Compound, Space group, Case, Functional, Remark, Longitudinal sound speed in the polycrystalline material [km s⁻¹], Transverse sound velocity v_t of the polycrystalline aggregate [km s⁻¹], Debye temperature derived from elastic moduli [K], expt.
L12 Cu3Pd, Pm-3m, -, CHGNet 0.3.0 (machine-learned potential), -, 4.345, 1.767, 254.6, "Cu3Pd (disordered fcc (A1), Fm-3m): Debye temperature 323 K (calorimetric)"
half-Heusler LiZnAs, F-43m, -, CHGNet 0.3.0 (machine-learned potential), -, 3.368, 1.162, 150.7, -
ordered Zn0.25Hg0.75Se, P-43m, -, PET-OMat-S (machine-learned potential), -, 3.082, 1.537, 167.3, -
rock-salt SnSe, Fm-3m, -, DFT-PBEsol, -, 4.050, 2.315, 255.1, "SnSe (Pnma): transverse speed of sound 1250 m/s (ultrasonic pulse echo), Debye temperature 189 K (polycrystal, calorimetric, T^3 term of the low-temperature heat capacity); SnSe (α, Pnma): longitudinal speed of sound 2717 m/s"
rocksalt TiN, Fm-3m, -, GFN1-xTB (tight binding), -, 8.187, 4.299, 684.0, "longitudinal speed of sound 9.4 km/s (Brillouin scattering), transverse speed of sound 5.72 km/s (Brillouin scattering), Debye temperature 636 K (rock-salt (B1))"
rocksalt PbTe, -, -, GFN1-xTB (tight binding), -, 4.206, 2.316, 246.8, "longitudinal speed of sound 2910 m/s (rock-salt, ultrasonic), transverse speed of sound 1600 m/s (NaCl type), Debye temperature 129 K (from fit of thermal expansion V(T), neutron powder diffraction)"
FeSi-type CoSi, -, -, DFT-r2SCAN, -, 7.868, 4.404, 666.0, "Debye temperature 625 K (single crystal, from elastic constants, from measured low-temperature elastic constants)"
PdTe2, Pa-3, -, DFT-PBE, "doubtful: the k-mesh, or the interpolation on it, may be too coarse", 3.682, 1.770, 202.8, "PdTe2 (layered transition metal dichalcogenide, P-3m1): Debye temperature 212 K (single crystal, calorimetric, relaxation calorimetry)"
fluorite HfO2, -, -, DFT-PBE, -, 6.132, 3.248, 487.9, "HfO2 (P21/c): Debye temperature 484 K (polycrystal, from elastic constants, from sonic-resonance elastic moduli)"
A15 Ta3Si, -, -, SevenNet-l3i5 (machine-learned potential), -, 4.822, 2.556, 332.9, -
Pb2HfRuO6, Fm-3m, -, MACE-MPA-0 (machine-learned potential), -, 5.070, 2.547, 356.7, -
In3PAsSb, P3m1, -, DFT-PBEsol, "doubtful: the k-mesh, or the interpolation on it, may be too coarse", 3.877, 1.992, 215.5, -
ZrN, Fm-3m, at 9 GPa, PET-OMAD-S (machine-learned potential), -, 7.880, 4.378, 645.4, ZrN (Fm-3m) at ambient pressure: Debye temperature 515 K (calorimetric)
Ge-IV, -, -, DFT-PBE, -, 4.466, 2.646, 311.3, "Ge (Fd-3m): longitudinal speed of sound 5400 m/s (low frequency), Debye temperature 366 K; Ge (cubic, Fd-3m): transverse speed of sound 3.207 km/s (0 K)"
RuGe, Pm-3m, -, DFT-r2SCAN, -, 5.623, 2.638, 369.5, -
VTaK2O6, Fm-3m, -, PET-OMAD-S (machine-learned potential), -, 7.747, 4.562, 663.4, -
Nb, Im-3m, -, GFN1-xTB (tight binding), -, 4.254, 2.048, 256.6, "longitudinal speed of sound 5100 m/s (bcc, 293 K), transverse speed of sound 2092 m/s, or 2.092 km/s (293 K), Debye temperature 276 K (bcc)"
antiperovskite ZnCo3C, -, -, DFT-r2SCAN, doubtful, 5.929, 3.099, 467.8, -
L12 NiAu3, Pm-3m, -, DFT-PBEsol, -, 3.603, 1.337, 180.7, -
Au8Ca3, Im-3m, -, MACE-MPA-0 (machine-learned potential), -, 2.239, 0.955, 112.5, -
Rb2AgInBr6, Fm-3m, on the lattice of Cs2AgInBr6, DFT-PBEsol, doubtful, 2.755, 1.127, 119.0, -
NiMoSi, F-43m, -, MACE-MPA-0 (machine-learned potential), -, 6.130, 2.647, 364.4, -
ordered Sn0.5Si2.5N4, Pm, -, GFN1-xTB (tight binding), -, 8.024, 4.392, 644.8, -
L12 NbZn3, Pm-3m, -, MACE-MPA-0 (machine-learned potential), -, 6.047, 3.359, 448.2, -